Computed values

1. zinc-blende GaN (space group F-43m): GGA-PBE cell volume per atom 11.7 Å3/atom; vs measured: GaN (P63mc): volume 11.52 Å³/atom (diffraction)
2. B20 rhodium monogermanide (space group P213, cubic), neutral V_Ge, supercell size: 32 atoms, chemical potential limit: Rh-rich: rev-vdW-DF2 (remark: doubtful: it includes the strain energy of another functional's geometry) formation energy 0.85 eV
3. dilithium metasilicate (space group Cmc21, orthorhombic), neutral Li_Si, 48 atoms per supercell, pure elements as reference: DFT-LDA formation energy 10.59 eV
4. TiNb (space group Cmmm), (100) surface, 6.5 Å film: SevenNet-0 (machine-learned potential) surface formation energy 2.21 J/m^2
5. AlHfZrNbO8 (space group I-4, tetragonal): SevenNet-l3i5 (machine-learned potential) cell volume per atom 10.9 Å3/atom
6. Cd2HgS2Se (space group P3m1, trigonal), (11-20) facet, 8.5 Å thick film: BLYP ionisation energy 5.40 eV
7. CoFe (space group Cmmm), (100) surface, 4.2 Å film: GGA-PBE N(E) within ~0.2 eV of EF 1.313 states/eV per atom, spin polarization near the Fermi level -78.77 %, largest on-site spin moment 3.031 μ_B
8. trigonal tellurium, (10-11) facet, 11.6 Å thick film: PBE+D3(BJ) (remark: doubtful: it includes the strain energy of another functional's geometry) surface formation energy 0.77 J/m^2
9. orthorhombic NiGe (space group Pnma), (100) surface, 8.0 Å film: GGA-PBEsol work function 4.71 eV
10. SiSn (space group P3m1, trigonal), Sb_Sn (next to 3 Si and 1 Sn), substituted fraction x = 1/12: GGA-PBE substitutional energy 0.56 eV
11. TaNbP2 (space group Pmm2, orthorhombic): optB86b-vdW N(E) within ~0.4 eV of EF 0.226 states/eV per atom
12. Ta2WMo2C5 (space group P3m1, trigonal), Fe_W, substituted fraction x = 1/4: GGA-PBEsol N(E) within ~0.4 eV of EF 0.381 states/eV per atom